DFT-r2SCAN run on hexagonal close-packed Ru finished: cell length a = 2.709 angstrom, cell parameter along the c axis = 4.264 angstrom, ρ_calc = 12.39 g cm⁻³, mean NN distance = 2.644 angstrom, mean separation ⟨d⟩ between ruthenium and its 12 closest neighbors = 2.676 angstrom; vs lab value: a = 2.7, c = 4.28 Å (hcp, 298 K), density = 12.41 g/cm³ (hcp, 298 K, uncertain)
DFT-r2SCAN run on K2MnF6 (Fm-3m), Sr substituting for K, 1 in 8 finished: calculated width of the largest electronic gap close to EF = 3.304 eV, calculated E_LUMO − E_HOMO = 0.000 eV
DFT-HSE06 run on Si-III, Rh at a substitutional site, 1 out of 64 finished: calculated width of the largest electronic gap close to EF = 0.312 eV, calculated E_LUMO − E_HOMO = 0.000 eV; vs lab value: undoped Si (Ia-3): band gap = 0.03 eV (far-infrared transmission)
rSCAN run on Pb6Se5Te (P-3m1, trigonal), (10-10) facet, film 7.5 angstroms in thickness finished: electron affinity χ = 4.2 eV
r2SCAN+SOC run on CsICl6 (R-3m, rhombohedral) finished: hole conductivity effective mass (directional harmonic mean) = 1.164 m_e
HSEsol run on TiAgAl5 (Cm, monoclinic) finished: calculated band-gap energy = 0.0 eV
optB88-vdW run on Ni6In2SnSb (P2) finished: average DOS within approximately ±0.4 eV of the Fermi level = 0.603 states/eV per atom
DFT (LDA) run on CdMg3ZnO5 (P1, triclinic) (remark: doubtful: it includes the strain energy of another functional's geometry) finished: mixing enthalpy with respect to I-4 CdZn4O5 and I-4 CdMg4O5 = -3.544 meV/atom
DFT-r2SCAN run on Bi4Si3O12 (I-43d, cubic), Re-for-Si substitution, 1 out of 6 finished: average distance from the dopant site to its 4 nearest neighbors = 1.886 angstrom, per-atom volume change ΔV/V0 = 2.613 %
HSE06+D3 run on LaFI2 (P63/mmc, hexagonal), two-dimensional (2D) nanosheet, 4L finished: calculated band-gap energy = 3.8 eV
DFT (LDA) run on ordered GaAs0.5Sb0.5 (P1, triclinic), Te-for-As substitution (site 2 of 2), 1 out of 8 finished: calculated E_LUMO − E_HOMO = 0.000 eV
r2SCAN+SOC run on TaV2Si6 (C222, orthorhombic) finished: ΔHf = -0.4 eV/atom
DFT-r2SCAN run on Ca9In4 (I4/m, tetragonal), (101) facet, film 9.8 angstroms in thickness finished: γ_surf = 0.6 J/m^2
DFT-PBEsol run on ScOBr, neutral vacancy on the O sublattice in a sheet, 24-site supercell finished: ionization potential = 5.2 eV
vdW-DF-C09 run on Ru7CoAl8 (Cmmm, orthorhombic), neutral Co-on-Ru antisite defect (site 1 of 4), relative to the pure elements, supercell of 32 atoms (remark: doubtful: it includes the strain energy of another functional's geometry) finished: formation energy = -0.1 eV
DFT-r2SCAN run on W2B3 (Imm2), (100) surface, 4.5 Å film finished: γ_surf = 3.6 J/m^2
DFT-PBEsol run on K2Na2HgAs2 (R-3m, rhombohedral), (0001) facet, film 9.4 angstroms in thickness finished: ionization potential = 2.2 eV
HISS run on CdZnSeTe (Cc, monoclinic), (010) facet, film 17.2 angstroms in thickness finished: calculated band-gap energy = 2.4 eV
DFT-HSE06 run on TaPd5Zn4 (P4/mmm), (110) surface, 6.0 Å film finished: average DOS within approximately ±0.2 eV of the Fermi level = 0.266 states/eV per atom
DFT (LDA) run on Mg3RhPd2Ga3 (P-62m) finished: average DOS within approximately ±0.4 eV of the Fermi level = 0.410 states/eV per atom
DFT-r2SCAN run on SrCu2SiS4 (I-42m), Bi substituting for Si, 1 in 4 (remark: doubtful) finished: cell parameter along the c axis = 8.755 angstrom
vdW-DF-cx run on Y4ScS4 (I4/m, tetragonal), (101) facet, film 9.1 angstroms in thickness finished: WF = 3.1 eV
DFT-PBEsol run on CaCu2Ga3 (P6/mmm), neutral Ca vacancy, 36-atom cell, from the pure elements finished: formation energy = 3.1 eV
DFT-r2SCAN run on Sn2TiO4 (P42/mbc, tetragonal), Hf-for-Sn substitution, 1 out of 8 finished: calculated width of the largest electronic gap close to EF = 0.749 eV, calculated E_LUMO − E_HOMO = 0.133 eV; vs lab value: undoped Sn2TiO4 (P42/mbc): band gap = 1.5 eV (powder, surface photovoltage spectroscopy)